DFT results

HfGeO₄ (hafnium germanate) (space group I4₁/a) was studied in HSE06, where its calculated energy band gap equals 6.24 eV.
Within r²SCAN+rVV10, perovskite NaOsO₃ is found to have a formation enthalpy of -1.47 eV atom⁻¹.
monoclinic strontium aluminate (on the r2SCAN structure) was studied in LAK, where its calculated Eg^dir equals 5.03 eV. Experimentally, it has an optical gap of 6.5 eV (onset of fundamental absorption in VUV spectra).
Within rVV10, Fe₂P (diiron phosphide) (space group P6̄2m) is found to have a lattice parameter a of 5.830 Å and a unit cell dimension c of 3.450 Å. In experiments on Fe2P (P-62m), a = 5.865, c = 3.456 Å (Fe2P type).
Within rev-vdW-DF2, KF (potassium fluoride) (space group Fm3̄m) is found to have an effective isotropic shear modulus μ of 18.4 GPa, a polycrystalline elastic modulus E of 46.6 GPa, an orientation-averaged Poisson's ratio of 0.265, a c11 of 73.6 GPa, a c12 of 12.7 GPa and a c13 of 12.7 GPa. Experiment gives it a shear modulus of 16.7 GPa (rock salt, 295 K, Hill average of single-crystal constants, ultrasonic pulse), a Young's modulus of 41 GPa, a Poisson's ratio of 0.28, a C11 of 65.6 GPa (single crystal, 300 K) and a C12 of 14.6 GPa (single crystal, 300 K).
Within r²SCANh, hexagonal Na3Sb (space group P63/mmc) is found to have a calculated energy band gap of 1.34 eV. In the lab, it shows a band gap of 1.1 eV (hexagonal, Na3As type, n-type).
Within r²SCAN0, 3R-copper gallium oxide is found to have a highest zone-center phonon frequency with LO-TO splitting of 792 cm⁻¹.
Within r²SCANh, WCl₄ (tungsten tetrachloride) (space group C2/m) is found to have a lattice parameter a of 12.227 Å, a lattice parameter b of 6.449 Å, a unit cell dimension c of 8.302 Å and a ∠(a, c) of 130.70 deg. Experimentally, it has a = 11.782, b = 6.475, c = 8.062 Å (single crystal, single-crystal X-ray diffraction, on the paper's own axes).